DFT results

Formula & Symmetry & Case & Method & Theoretical E$_{gap}$ [eV] & experiment \\
\hline
Cs₅HBrF₃ & Cm, #8 & - & DD-RSH-CAM+SOC & 6.44 & - \\
TaNbGeSi3 & P4mm & - & HSE & 0.00 & - \\
Cs$_{2}$SnHgBr$_{6}$ & R$\bar{3}$, #148 & (0001)-plane biaxial strain: +3.6%, cell clamped out of plane & r²SCAN & 0.47 & - \\
ZnGa$_{3}$Y$_{4}$ & Imm2, #44 & - & HSE & 0.00 & - \\
Ni$_{3}$In & Pm$\bar{3}$m, #221 & uniaxial strain ε = -1.2% along [001] & HSE & 0.00 & unstrained Ni3In (P63/mmc): band gap 0 eV (a metal, no gap) \\
Zr$_{2}$NiP & Amm2, #38 & - & GGA-PBEsol & 0.00 & - \\
ScPd$_{2}$ZnGa$_{2}$ & P$\bar{3}$m1, #164 & - & PBEsol+DMFT & 0.00 & - \\
BaSr$_{2}$CaSe$_{4}$ & P2/m, #10 & - & HSE & 2.94 & - \\
Rb$_{2}$CaMgBi$_{2}$ & P$\bar{4}$m2, #115 & - & LDA & 0.62 & - \\
ZnIn$_{2}$ & Cmmm, #65 & at the lattice parameters of MgIn$_{2}$ & GGA-PBEsol & 0.00 & - \\
Nb$_{2}$VCN$_{2}$ & Amm2, #38 & - & optB86b-vdW & 0.00 & - \\
Mo$_{2}$AuC & R$\bar{3}$m, #166 & - & r2SCAN+SOC & 0.00 & - \\
AlGa$_{3}$N$_{2}$As$_{2}$ & P3m1, #156 & under an applied pressure of 4 GPa & HSE & 0.00 & - \\
Li$_{3}$O & P$\bar{3}$1m, #162 & - & GGA-PBEsol & 0.00 & - \\
RbNaCdO$_{2}$ & C2/m, #12 & - & GGA-PBEsol & 1.16 & - \\
ordered Sr$_{0.75}$Ca$_{0.25}$Ag$_{2}$ & Cm, #8 & - & r²SCAN & 0.00 & - \\